First-principles data

Within HSE06, strontium hexafluorogermanate [R-3m, rhombohedral] is found to have a unit-cell edge length a of 7.156 Å, a c-axis lattice parameter of 6.875 Å, a volumetric mass density of 4.481 g cm⁻³, a mean nearest-neighbour distance of 1.912 Å and a minimum interatomic distance of 1.800 Å.

Within r2SCAN, cubic calcium metasilicate perovskite is found to have a unit-cell edge length a of 3.571 Å.

Ta2CrFe [Fm-3m] was studied in r2SCAN, where its unit-cell edge length a equals 6.108 Å.

Ge substituting for Sb (site 2 of 3) in Cu3PdBa2Sb4 [C222, orthorhombic] (1/12 substitution) was studied in r2SCAN, where its unit-cell edge length a equals 6.636 Å, its b lattice parameter equals 6.661 Å, its c-axis lattice parameter equals 10.66 Å, its average distance from the dopant site to its 4 nearest neighbors equals 2.590 Å and its relative change in mean atomic volume equals -1.245 %.

A (001)-cut slab of CuZrHfSi4 (~7 Å thick, indexed on the ordered crystal's axes) was studied in PBEsol, where its unit-cell edge length a equals 3.661 Å, its b lattice parameter equals 32.27 Å, its mean nearest-neighbour distance equals 2.470 Å and its thickness excluding van der Waals radii equals 5.711 Å.

PtRh2YB [P2/m, monoclinic] was studied in r2SCAN, where its unit-cell edge length a equals 4.192 Å, its b lattice parameter equals 4.217 Å and its c-axis lattice parameter equals 4.217 Å.

Within r2SCAN, H2CdO2 [Cm, monoclinic] is found to have a unit-cell edge length a of 6.575 Å, a b lattice parameter of 10.22 Å and a c-axis lattice parameter of 3.428 Å. Experimentally, it has b = 10.223 Å (X-ray diffraction, on the paper's own axes).

VWO4 [Pmn2_1, orthorhombic] was studied in r2SCAN, where its unit-cell edge length a equals 2.838 Å, its b lattice parameter equals 9.475 Å, its c-axis lattice parameter equals 4.740 Å, its volumetric mass density equals 7.784 g cm⁻³ and its mean nearest-neighbour distance equals 1.914 Å.